According to GGA-PBEsol, RuNiP (P-62m) has a N(E) within ~0.2 eV of EF of 0.753 states/eV per atom, a Voigt–Reuss–Hill shear modulus of 63.40 GPa, a VRH-averaged elastic modulus E of 176.3 GPa, a single-crystal elastic constant C11 of 336.5 GPa, a single-crystal elastic constant C12 of 275.8 GPa and a single-crystal elastic constant C13 of 200.1 GPa.
At the HSE level, Pt2Mo-type MoNi2 shows a N(E) within ~0.2 eV of EF of 0.452 states/eV per atom and a mean Fermi speed of 5.909 10⁵ m/s.
At the r²SCAN level, TaNb2MoP4 (#156) shows a N(E) within ~0.2 eV of EF of 0.326 states/eV per atom.
At the r²SCAN level, BaFeO3 (#221) (-2.25% (001) biaxial strain) shows a N(E) within ~0.2 eV of EF of 0.144 states/eV per atom, a degree of spin polarisation around EF of 48.64 %, a largest atomic spin magnetic moment of 3.409 μB, a strain-induced change in total energy of 10.61 meV per atom and an average in-plane stress (tensile positive) of -6.453 GPa.
According to GGA-PBEsol, Sr2NbO4 (#139) (P = 5 GPa) has a N(E) within ~0.2 eV of EF of 0.377 states/eV per atom.
At the optB88-vdW level, ZrCr2Mn (#216) shows a N(E) within ~0.2 eV of EF of 0.797 states/eV per atom and a mean Fermi speed of 3.656 10⁵ m/s.
At the SCAN+rVV10 level, VRu2Zn (#123) shows a N(E) within ~0.2 eV of EF of 0.629 states/eV per atom and a mean Fermi speed of 3.722 10⁵ m/s.
According to rSCAN, TiTa2Mo (#225) has a N(E) within ~0.2 eV of EF of 1.443 states/eV per atom and a mean Fermi speed of 4.511 10⁵ m/s.
According to vdW-DF-cx, Ca2Sb (#129) (at the lattice parameters of Y2Sb) has a N(E) within ~0.2 eV of EF of 1.115 states/eV per atom.
At the HSEsol level, L12 Mn3Ge (Pm-3m) shows a N(E) within ~0.2 eV of EF of 0.600 states/eV per atom, a degree of spin polarisation around EF of -57.83 % and a largest atomic spin magnetic moment of 4.266 μB. When it is measured, the ordered moment is 0.87 μB (powder, for Mn, saturation magnetisation per Mn).
At the r²SCAN level, CaPt3Ga4 (#123) (at the lattice parameters of SrPt3Ga4) shows a N(E) within ~0.2 eV of EF of 0.400 states/eV per atom.
At the DFT-LDA level, Ti4C5 (#87) (at the lattice parameters of Ti4N5) shows a N(E) within ~0.2 eV of EF of 0.351 states/eV per atom.
At the DFT-LDA level, BaPdZn2Si (I4mm) (+4.5% shear strain between [110] and [001]) shows a N(E) within ~0.2 eV of EF of 0.459 states/eV per atom.
According to DFT-LDA, Sc3Te2Se (#164) has a N(E) within ~0.2 eV of EF of 0.725 states/eV per atom, a Voigt–Reuss–Hill shear modulus of 40.47 GPa, a VRH-averaged elastic modulus E of 104.1 GPa, a single-crystal elastic constant C11 of 133.3 GPa, a single-crystal elastic constant C12 of 41.84 GPa and a single-crystal elastic constant C13 of 67.32 GPa.
According to BEEF-vdW, InGa3Sb3As (#156) has a N(E) within ~0.2 eV of EF of 0.069 states/eV per atom.
At the HSEsol+SOC level, Nb4GaSi (#97) shows a N(E) within ~0.2 eV of EF of 0.511 states/eV per atom.
At the rev-vdW-DF2 level, PtCoO2 delafossite (+1.5% [1-100]/[11-20] shear strain) shows a N(E) within ~0.2 eV of EF of 0.200 states/eV per atom, a mean Fermi speed of 5.723 10⁵ m/s, a strain-induced change in total energy of 0.744 meV per atom and a tangential stress of 1.545 GPa.
According to AM05, InGa3PBi3 (#25) has a N(E) within ~0.2 eV of EF of 0.152 states/eV per atom.
According to r²SCAN, PdAuO2 (#12) has a N(E) within ~0.2 eV of EF of 0.178 states/eV per atom.
According to SCAN+rVV10, Ca3Al4Ga2 (#189) (remark: doubtful) has a N(E) within ~0.2 eV of EF of 0.367 states/eV per atom.
At the GGA-PBEsol level, V2Pd (#129) (P = 2 GPa) shows a N(E) within ~0.2 eV of EF of 0.877 states/eV per atom.
At the optB88-vdW level, MoAl4 (#166) shows a N(E) within ~0.2 eV of EF of 0.454 states/eV per atom.
According to DFT-LDA, InSnSb (P63mc) (remark: doubtful) has a N(E) within ~0.2 eV of EF of 0.411 states/eV per atom.
At the BEEF-vdW level, Zr2TiNbGe2 (#115) shows a N(E) within ~0.2 eV of EF of 0.618 states/eV per atom.